Calculated properties

formula & symmetry & system & theory & remark & result & measured \\
\hline
SnSi2Ge & Fmm2 & - & GGA-PBEsol & - & formation enthalpy 0.17 eV/atom & - \\
K6Au2Si3Ge5 & Pm & - & optB88-vdW & - & CBM effective mass 0.81 m_0 & - \\
alpha-quartz silica(0001) surface & #154 & 10.9 Å thick layer & PET-OMat-S (machine-learned potential) & - & γ$_{surf}$ 2.24 J m⁻² & SiO2 (quartz, P3121): mean surface energy 0.78 J/m² (powder) \\
rhombohedral TiSi$_3$C$_4$ & #160 & v$_\text{C}$ (q = 0) center (site 1 of 4), 32-atom cell, μ$_i$ = μ$_i$(pure element) & GGA-PBEsol & - & formation energy 1.98 eV & - \\
TiO2-II & Pbcn & (010) surface, 5.5 Å film & GGA-PBE & doubtful: it includes the strain energy of another functional's geometry & γ$_{surf}$ 0.73 J m⁻² & TiO2 (rutile, P42/mnm): mean surface energy 2.2 J/m² (anhydrous surface) \\
trigonal selenium & #154 & Sb$_\text{Se}$ center, 11.1% Sb-doped, under +1.6% (0001) epitaxial strain & GGA-PBEsol & - & length of lattice vector a 4.123 Å; length of lattice vector c 5.065 Å; average bond length at the dopant site (2 nearest neighbors) 2.677 Å; relative change in mean atomic volume -0.095 % & - \\
hexagonal NaO (sodium peroxide) & #189 & v$_\text{Na}$ (q = 0) center (site 2 of 2), 36 atoms per supercell & r²SCAN & - & total magnetization of the cell 1 μ_B; largest on-site spin moment 0.126 μ_B & - \\
CaPd2As2 & I4/mmm & - & GGA-PBEsol & - & DOS within ~0.2 eV of E$_F$ 0.367 states/eV per atom & - \\
NbO2 & C2/m & (100) surface, 12.4 Å film & LDA & - & vacuum work function 3.16 eV & - \\
monoclinic InGa$_2$Al$_2$As$_5$ & #8 & - & MACE-MPA-0 (machine-learned potential) & - & formation enthalpy -0.37 eV/atom & - \\
GeCr2SiTe6 & R3 & sheet, 2 layers & r2SCAN+rVV10 & - & total magnetic moment per atom 0.60 Bohr magnetons per atom & - \\
rhombohedral NiBr$_2$ (nickel bromide) & #166 & - & rVV10 & - & formation enthalpy -0.67 eV/atom & formation enthalpy -50.7 kcal/mol (298 K) \\
GaN (gallium nitride) & - & slab cut parallel to the (110) plane, ~11 Å thick, outermost Ga replaced by In & GGA-PBEsol & - & electron affinity (EA) 4.53 eV & - \\
monoclinic HfNb$_2$TiC$_4$(010) surface & #12 & 7.9 Å thick layer & r²SCAN & - & DOS within ~0.2 eV of E$_F$ 0.300 states/eV per atom & - \\
Sc2Pb & - & (10-10) film, about 9 Å thick, with Hf for the outermost Sc & GGA-PBE & - & DOS within ~0.2 eV of E$_F$ 1.560 states/eV per atom & - \\
Pt2Mo-type VNi$_2$(001) surface & #71 & 11.3 Å thick layer & GGA-PBEsol & - & avg. NN distance r$_{NN}$ 2.478 Å; film thickness t from the outermost nuclear positions 9.924 Å; min. internuclear distance 2.476 Å & - \\
tetragonal LaCu$_2$Ge$_2$ & #139 & Al$_\text{Ge}$ center, substitution level 1/10 & GGA-PBE & - & length of lattice vector a 4.250 Å; length of lattice vector c 10.20 Å; average bond length at the dopant site (5 nearest neighbors) 2.476 Å; relative change in mean atomic volume 0.367 % & - \\
orthorhombic Ru$_3$Ir(100) surface & #44 & 8.1 Å thick layer & GGA-PBE & doubtful: it includes the strain energy of another functional's geometry & γ$_{surf}$ 3.48 J m⁻² & - \\
Sn3SiO8 & Immm & - & rigid-ion Morse (force field) & - & polycrystalline shear wave velocity 4.227 km s⁻¹; Debye temperature from elastic constants 629.7 K & - \\
GaAlAs2 & Pmc21 & (010) surface, 20.8 Å film & PBE0@PBE & - & electron affinity (EA) 3.31 eV & - \\
zinc-blende ZnTe(110) surface & - & 4.4 Å thick layer & HSE & - & calculated band gap 3.17 eV & bulk ZnTe (F-43m): band gap 2.26 eV \\
monoclinic AlIn$_2$GaTeSe$_3$ & #8 & - & LDA & - & CBM effective mass 0.10 m_0 & - \\
rock-salt barium telluride(110) surface & - & 12.5 Å thick layer & revPBE+D3(BJ) & doubtful: it includes the strain energy of another functional's geometry & γ$_{surf}$ 0.70 J m⁻² & - \\
monoclinic Na$_6$ZnGa$_2$ & #12 & - & RPBE & doubtful: it includes the strain energy of another functional's geometry & formation enthalpy -0.01 eV/atom & - \\
rhombohedral NaLiSbNbO$_6$ & #146 & Mo$_\text{Sb}$ center, substitution level 1/4 & GGA-PBEsol & - & total magnetization of the cell 0.937 μ_B; largest on-site spin moment 0.606 μ_B & - \\
D03-ordered triiron aluminide(110) surface & - & 8.1 Å thick layer & LDA & - & total magnetic moment per atom 1.58 Bohr magnetons per atom & - \\
orthorhombic Ag$_6$SiSb & #25 & - & PET-MAD-S 1.6 (machine-learned potential) & - & V/N 18.1 Å³/atom & - \\
cubic barium stannate & #221 & Sn$_\text{i}$ (q = 0) center, 35-atom cell, μ$_i$ = μ$_i$(pure element) & PET-OMat-S (machine-learned potential) & - & formation energy 7.94 eV & - \\
AgAl5 & P2/m & Ti substituting for Al (next to 1 Ag and 11 Al), 1 in 30 & r²SCAN & - & DOS within ~0.4 eV of E$_F$ 0.372 states/eV per atom & - \\
rhombohedral SnBiSbS$_4$ & #160 & two-dimensional (2D) nanosheet, 2-layer stack & rev-vdW-DF2 & doubtful & electron affinity (EA) 5.50 eV & - \\
tetragonal NaLaHfZrO$_6$ & #82 & - & MACE-MPA-0+D3(BJ) (machine-learned potential) & - & formation enthalpy -3.42 eV/atom & - \\
orthorhombic HfGeO$_4$ (hafnium germanate) & #65 & - & GGA-PBEsol & - & V/N 10.9 Å³/atom & HfGeO4 (I41/a): volume 10.34 Å³/atom (diffraction) \\